## hexagonal Ni2 P1 Te2 in P6_3/mmc, no. 194, two-dimensional crystal, 1-layer-thick film
r2SCAN+rVV10 results
remark: doubtful
work function φ: 4.46 eV

## tetragonal As4 Be1 Ge2 Zn1 in I-42m, no. 121
PET-MAD-S 1.6 (machine-learned potential) results
G_VRH: 45.53 GPa
Young's modulus E in the Hill approximation: 111.5 GPa
elastic constant C11: 111.7 GPa
elastic constant C12: 45.32 GPa
elastic constant C13: 46.53 GPa
elastic constant C33: 107.3 GPa

## BeGeN2 in Pna21, (010) surface, 14.8 Å film
r2SCAN+rVV10 results
calculated E_gap: 2.99 eV
lab value: bulk BeGeN2 (Pmc21): band gap = 4.9 eV (powder, diffuse reflectance)

## tetragonal Ag1 In2 Na1 Te4 in I-4, no. 82, neutral antisite Ag on the In sublattice (site 2 of 2), supercell of 32 atoms
DSH results
calculated E_LUMO − E_HOMO: 0.000 eV

## monoclinic Al1 As3 B1 Ga1 in Cm, no. 8
DFT-HSE06 results
min. internuclear distance: 2.078 Å

## monoclinic Ir8 Ni3 (001) in C2/m, no. 12, film thickness 9.3 Å
DFT-r2SCAN results
near-Fermi-level density of states (DOS, window half-width ≈ 0.2 eV): 1.610 states/eV per atom

## rhombohedral Mo1 Ni2 Si3 in R3m, no. 160, W dopant on a Mo site, on 1 of 4 sublattice sites
BEEF-vdW results
remark: doubtful: it includes the strain energy of another functional's geometry
ΔE_sub: 0.41 eV

## orthorhombic Al3 As3 Ga1 P1 in Pmm2, no. 25, Zn dopant on a Ga site, on 1 of 4 sublattice sites
DFT-r2SCAN results
remark: doubtful
ΔE_sub: 1.01 eV